Q: What does DFT (PBEsol) give for GaAl3P4 (#215) ([001] axis strained uniaxially by +0.75%)?
A: The lowest optical-branch frequency at the BZ center (negative for an imaginary mode) is 113.1 cm-1, the mean high-frequency relative permittivity is 8.897 and the mean long-wavelength refractive index is 2.983.

Task: estimate the DFT-LDA result for Ge3Si5 (#38) ([010] axis strained uniaxially by -0.8%).
Answer: lowest optical-branch frequency at the BZ center (negative for an imaginary mode) 75.80 cm-1

Task: estimate the MACE-MPA-0 (machine-learned potential) result for rock-salt CsF (Fm-3m) (+3% biaxial strain in the (001) plane, other dimensions held).
Answer: lowest optical-branch frequency at the BZ center (negative for an imaginary mode) 66.76 cm-1

Q: What does SevenNet-0 (machine-learned potential) give for ZnGd3C (#221)?
A: The lowest optical-branch frequency at the BZ center (negative for an imaginary mode) is 54.95 cm-1.

Task: estimate the MACE-MPA-0 (machine-learned potential) result for TiMoCo2Al4 (Pmm2).
Answer: lowest optical-branch frequency at the BZ center (negative for an imaginary mode) 74.91 cm-1

Q: What does DFT (PBEsol) give for a sheet of VSe2?
A: The lowest optical-branch frequency at the BZ center (negative for an imaginary mode) is 122.4 cm-1.

Q: What does DFT (PBEsol) give for rock-salt LiCl ((110) plane strained biaxially by +4.5%)?
A: The lowest optical-branch frequency at the BZ center (negative for an imaginary mode) is 105.4 cm-1, the mean high-frequency relative permittivity is 2.993 and the mean long-wavelength refractive index is 1.730.
Experiment gives unstrained LiCl (Fm-3m) an electronic permittivity of 2.78 and a refractive index of 1.662 (at 589 nm, 298 K).

Task: estimate the DFT (PBEsol) result for LuYSi2O7 (#5).
Answer: lowest optical-branch frequency at the BZ center (negative for an imaginary mode) 99.63 cm-1